Computed values

W2MoO9 (Cmmm)
functional: DFT (PBE)
remark: doubtful: the gap is so narrow that the bands may be inverted
average electron effective mass: 0.23 m_0

MnFe2Pd4Pt5 (Pmm2), -1% uniaxial strain along [010]
functional: DFT (PBEsol)
net magnetization: 1.08 Bohr magnetons per atom

ordered Ge₀.₂₅Si₀.₇₅ (Cm)
functional: DFT (PBEsol)
remark: doubtful
average electron effective mass: 0.27 m_0

Ca₂TiSnO₆ (Pmm2)
functional: r2SCAN meta-GGA
remark: doubtful: it includes the strain energy of another functional's geometry
formation energy from the elements: -2.89 eV atom⁻¹

ordered W₀.₅Mo₀.₅S₂, two-dimensional crystal
functional: DFT (PBE)
remark: doubtful: it includes the strain energy of another functional's geometry
formation energy from the elements: -0.67 eV atom⁻¹

alpha-NaFeO2-type potassium bismuth sulfide
functional: DFT (PBE)
crystal density: 4.647 g cm⁻³
average nearest-neighbor distance ⟨d_NN⟩: 2.959 Å
lattice parameter a: 4.157 Å
cell length c: 22.36 Å
average K-site bond length (6 nearest neighbors): 3.223 Å
measured: a = 4.13, c = 22.095 Å (293 K, synchrotron powder diffraction)

WFe (Cmmm), -3.6% biaxial strain in the (001) plane, other dimensions held
functional: EAM (force field)
elastic strain energy: 75.93 meV/atom
average in-plane stress (σ_xx + σ_yy)/2 (tensile > 0): -25.76 GPa

PdAu4Cu3Sn4 (C2/m)
functional: DFT (PBE)
lattice parameter a: 5.875 Å
b-axis lattice constant: 13.19 Å
cell length c: 5.881 Å
crystal density: 11.39 g cm⁻³
average nearest-neighbor distance ⟨d_NN⟩: 2.729 Å
angle between the a and c axes of the conventional cell: 93.36 degrees

L12 TiPd₃ (Pm3̄m)
functional: r2SCAN+SOC
mean Fermi velocity ⟨v_F⟩: 2.628 10⁵ m/s
Voigt–Reuss–Hill shear modulus: 92.69 GPa
aggregate Young's modulus Y (VRH): 240.6 GPa
C11: 284.3 GPa
C12: 155.3 GPa
C44: 118.2 GPa

TaNb₅Mo₆Al₄ (C2), +2.4% biaxial strain in the (001) plane, other dimensions held
functional: r2SCAN meta-GGA
remark: doubtful
density of states within about 0.4 eV of the Fermi energy: 0.826 states/eV per atom

Cd₃S₂Te (P3̄m1)
functional: DFT (PBE)
formation energy from the elements: -0.41 eV atom⁻¹

D022 TaNi₃
functional: DFT (PBEsol)
resistivity–mean free path product in the basal plane: 12.10 10⁻¹⁶ Ω m²
ρ_0 × λ (∥ c): 16.28 10⁻¹⁶ Ω m²